First-principles data

Calculations on NbIr3 (P63/mmc) with r²SCAN yield a B0 of 338 GPa. Calculations on Ba2LiAg3Sn4 (P-4m2) with SCAN yield an average DOS within approximately ±0.2 eV of the Fermi level of 0.509 states/eV per atom. With PBEsol+DMFT, we obtain for orthorhombic MnFe2B4 (Immm) a calculated band gap of 0.00 eV. Calculations on monoclinic C6H4S4 (P2_1/c) (at 3 GPa) with r²SCAN+D3(BJ) yield an a-axis length of 13.09 Å, a unit cell dimension b of 3.645 Å, a c of 17.29 Å, a theoretical density of 2.063 g/cc, a mean nearest-neighbour (NN) spacing of 1.303 Å and a distance from sulfur to the closest atom in its first coordination shell of 1.731 Å. With r²SCAN+D3(BJ), we obtain for monoclinic NbPtS2Se2 (Pm) a calculated band gap of 0.00 eV. Calculations on ilmenite nickel titanium oxide with PBEsol0 (remark: not the ground state) yield a calculated band gap of 4.67 eV. With r²SCAN, we obtain for orthorhombic YNiS3 (Pnma) (-1% biaxial strain in the (001) plane) an average DOS within approximately ±0.4 eV of the Fermi level of 0.421 states/eV per atom. With rev-vdW-DF2, we obtain for ZrSn2S6 (P-3m1) a lowest zone-center optical phonon frequency (negative if imaginary) of 22.80 1/cm. With r²SCAN, we obtain for monoclinic BaScAgSe3 (P2_1/m) a distance from barium to the closest atom in its first coordination shell of 3.255 Å and a longest Ba bond length in the first coordination shell of 3.475 Å. Calculations on orthorhombic SbNO (I2_12_12_1) (-1.5% uniaxial strain along [001]) with HLE17 yield a calculated band gap of 1.67 eV. Calculations on tetragonal TiW4 (I4/m) with PET-MAD-S 1.6 (machine-learned potential) yield a B0 of 209 GPa. With HSE06+D3(BJ), we obtain for monoclinic C12H8AgN5O3 (C2) (at 3 GPa) a V/N of 9.5 Å3/atom. Measurements on C12H8AgN5O3 (C2) at ambient pressure find a volume of 11.46 Å³/atom (293 K, diffraction). Calculations on In3Al2P4As (Imm2) with r²SCAN yield an a-axis length of 4.068 Å, a unit cell dimension b of 4.079 Å, a c of 28.86 Å, a theoretical density of 4.142 g/cc and a mean nearest-neighbour (NN) spacing of 2.462 Å. With DD-r²SCANH, we obtain for monoclinic scandium disilicate (P2_1/c) a calculated min. direct gap of 8.298 eV. Calculations on cubic V4RhPt (F-43m) with GGA-PBEsol yield an average DOS within approximately ±0.2 eV of the Fermi level of 0.933 states/eV per atom. With r²SCAN+D3(BJ), we obtain for orthorhombic Hf2TiO5 (Cmc2_1) a largest single-site spin moment (m_max) of 1.325 Bohr magnetons.